Calculated properties

1. trigonal Y2CI2 [P-3m1, trigonal]: TPSSh theoretical widest band gap in the vicinity of the Fermi level 1.000 eV, theoretical electronic gap between occupied and empty levels 1.000 eV
2. monoclinic YWN3 [Pm, monoclinic], Si substitutional on N (SiN) (site 2 of 3), sublattice concentration 1/21: PBEsol (remark: doubtful) theoretical widest band gap in the vicinity of the Fermi level 0.352 eV
3. monoclinic Li2ScRhO4 [P2/m, monoclinic]: HSE06 theoretical widest band gap in the vicinity of the Fermi level 3.133 eV, theoretical electronic gap between occupied and empty levels 3.133 eV
4. monoclinic PtGeS2Se [C2/m, monoclinic], P substitutional on S (PS) (2-fold site), dopant: P, 8.33%: GW (G0W0@r2SCAN) (remark: doubtful) theoretical widest band gap in the vicinity of the Fermi level 0.791 eV
5. HfSiO4 [I41/amd], Na substituting for Hf, 1 in 6: TM (remark: doubtful: the moment doesn't fit the electron count, so bands are partly filled on this k-mesh) theoretical widest band gap in the vicinity of the Fermi level 4.367 eV, theoretical electronic gap between occupied and empty levels 0.000 eV [experiment: undoped HfSiO4 (amorphous): band gap 6.0 eV]
6. monoclinic yttrium niobate (YNbO4) [P2/c, monoclinic]: HSEsol theoretical widest band gap in the vicinity of the Fermi level 5.008 eV, theoretical electronic gap between occupied and empty levels 5.008 eV [experiment: YNbO4 (monoclinic fergusonite, C2/c): band gap 4.56 eV (powder, 300 K, diffuse reflectance)]
7. monoclinic ZnTa2SO5 [Pm, monoclinic], two widely spaced dopants: HSE06 theoretical widest band gap in the vicinity of the Fermi level 3.267 eV, theoretical electronic gap between occupied and empty levels 3.267 eV, E(pair) − E(isolated defects) -0.327 eV
8. monoclinic LiGaAs2O7 [C2, monoclinic], neutral O vacancy (VO) (site 1 of 4), 33-atom simulation cell: r²SCAN theoretical widest band gap in the vicinity of the Fermi level 2.686 eV, theoretical electronic gap between occupied and empty levels 2.686 eV
9. trigonal ordered Hg0.5Zn0.5Se [P3m1, trigonal], Cd substitutional on Zn (CdZn) (site 4 of 4), sublattice concentration 1/12: ωB97X theoretical widest band gap in the vicinity of the Fermi level 4.885 eV, theoretical electronic gap between occupied and empty levels 4.885 eV
10. hexagonal indium nitride: HSEsol theoretical widest band gap in the vicinity of the Fermi level 0.782 eV, theoretical electronic gap between occupied and empty levels 0.782 eV [experiment: band gap 0.7 eV (300 K, direct)]
11. Al3B2As5 [I-4m2]: HSE06 theoretical widest band gap in the vicinity of the Fermi level 1.255 eV, theoretical electronic gap between occupied and empty levels 1.255 eV
12. cotunnite-type calcium fluoride, neutral interstitial N atom (N_i), 48-atom simulation cell: GAM theoretical widest band gap in the vicinity of the Fermi level 3.335 eV, theoretical electronic gap between occupied and empty levels 0.941 eV [experiment: undoped CaF2 (Fm-3m): band gap 12.5 eV]